Compound	Space group	Case	experimental value	Functional	Remark	Result
trigonal AlYScN3	P3m1	-	-	PBEsol	-	formation enthalpy -1.63 eV/atom
tetragonal BiLa2	I4/mmm	-	-	vdW-DF	-	average DOS within approximately ±0.4 eV of the Fermi level 1.231 states/eV per atom
rock-salt CaSe	Fm-3m	+2.4% biaxial strain in the (001) plane	-	SevenNet-0 (machine-learned potential)	-	elastic strain energy 8.359 meV per atom; average of the two in-plane principal stresses (tension taken as positive) 1.994 GPa
Al2AsSb	P-4m2	-	-	PET-OMat-S (machine-learned potential)	-	G_H 32.75 GPa; Hill Young's modulus E_H 82.56 GPa; elastic modulus C11 107.7 GPa; elastic modulus C12 22.56 GPa; elastic modulus C13 42.12 GPa; elastic modulus C33 87.74 GPa
rhombohedral ordered Cd0.5Hg0.5Se	R3m	-	-	PET-OMAD-S (machine-learned potential)	without LO-TO splitting	highest phonon wavenumber at q = 0 (without LO–TO splitting) 180 cm⁻¹
cuprite (Cu2O)	-	at p = 16 GPa	Cu2O (cuprite, Pn-3m) at ambient pressure: electron mass = 0.99 m_e	r²SCAN	-	conduction-band effective mass 0.96 m0
rhombohedral MoGeC2	R3m	-	-	PBEsol	-	directionally averaged resistivity–mean free path product 19.83 10⁻¹⁶ Ω m²; ρλ figure of merit for basal-plane transport 15.18 10⁻¹⁶ Ω m²; bulk resistivity × MFP, c direction 51.28 10⁻¹⁶ Ω m²; polycrystalline Poisson's ratio ν (Hill average) 0.317; polycrystalline longitudinal elastic wave velocity v_l 6.897 km/s; S-wave velocity of the polycrystalline material 3.570 km/s
hexagonal Na3Sb	-	-	band gap = 1.1 eV (α)	BLYP+D3(BJ)	-	computed VBM–CBM gap 0.87 eV
hexagonal CuIr3	P-6m2	-	-	PET-OMAD-S (machine-learned potential)	-	volume per atom 13.6 A^3/atom
NbMo2CN2	P-6m2	-	-	PBEsol	without LO-TO splitting	highest phonon wavenumber at q = 0 (without LO–TO splitting) 684 cm⁻¹
trigonal AlYN2	P3m1	-	-	r²SCAN	-	conduction-band effective mass 0.27 m0
B1 NbC	-	+0.8% isotropic strain within the (111) plane	unstrained NbC (Fm-3m): volume = 11.16 Å³/atom (diffraction)	PET-OMat-S (machine-learned potential)	-	volume per atom 11.5 A^3/atom
rock-salt ScSb	Fm-3m	-	-	LDA	-	average DOS within approximately ±0.2 eV of the Fermi level 0.185 states/eV per atom; mean Fermi velocity ⟨v_F⟩ 6.786 10⁵ m/s
tetragonal CuAgRuTi	I-4m2	-	-	PBEsol	doubtful	average DOS within approximately ±0.2 eV of the Fermi level 0.381 states/eV per atom
fcc Ca	Fm-3m	+1.5% shear strain between [001] and [110]	unstrained Ca (Fm-3m): resistivity = 3.42 μΩ cm (under normal conditions)	PBEsol	-	resistivity ρ at 300 K 9.7 μΩ·cm
monoclinic Al2GaP2As	Cm	-	-	PBEsol	-	polycrystalline longitudinal elastic wave velocity v_l 6.444 km/s; S-wave velocity of the polycrystalline material 3.651 km/s; Debye characteristic temperature from elastic data 437.1 K